Formula, Space group, Case, measured, Functional, Remark, Result
monoclinic Nb2O5, C2/m, +1.6% uniaxial strain parallel to [100], unstrained Nb2O5 (C2/m): volume = 14.64 Å³/atom (diffraction), DFT (PBEsol), -, volume 17.9 Å³/atom
orthorhombic TiMoSi4C6, Pmm2, -, -, MACE-MPA-0 (machine-learned potential), -, volume 11.2 Å³/atom
rhombohedral KInS2, R3m, -, -, HSE06+BSE, -, binding energy of the lowest zero-momentum exciton 0.343 eV; refractive index at λ = 589 nm from the Bethe–Salpeter equation 2.582
rhombohedral GaAl3SbAs3, R3m, -2.4% uniaxial strain parallel to [1-100], -, r2SCAN meta-GGA, -, ⟨ε_⊥⟩ 0.584 %
VO2(R), -, pressure: 10 GPa, -, r2SCAN+SOC, -, density of states N(E) averaged over approximately E_F ± 0.2 eV 0.423 states/eV per atom; maximum spin magnetic moment on a single atom 1.097 Bohr magnetons; largest orbital moment magnitude on any atom 0.020 Bohr magnetons
orthorhombic InAlAsSb, Pmm2, +2.4% uniaxial strain parallel to [010], -, MACE-MPA-0 (machine-learned potential), without LO-TO splitting, highest Γ-point phonon frequency 309 cm⁻¹
monoclinic BaC2, C2/c, -, -, r2SCAN meta-GGA, -, static dielectric constant κ 9.9
tetragonal Ir2InGa, P4/mmm, -, -, DFT-LDA, -, ΔH_f -0.22 eV/atom
NbTa2W3, P4/mmm, -, -, DFT (PBEsol), -, volume 16.5 Å³/atom
monoclinic Pb2Ge3C, Cm, -, -, r2SCAN meta-GGA, -, lowest zone-center optical phonon frequency (negative if imaginary) 43.83 cm⁻¹
AgHg2ScSe3S, Cm, -, -, DFT (PBEsol), -, electron effective mass m* 0.19 m_0
tetragonal SrLu2S2H4, I4/mmm, -, -, DFT (PBEsol), -, B_0 80 GPa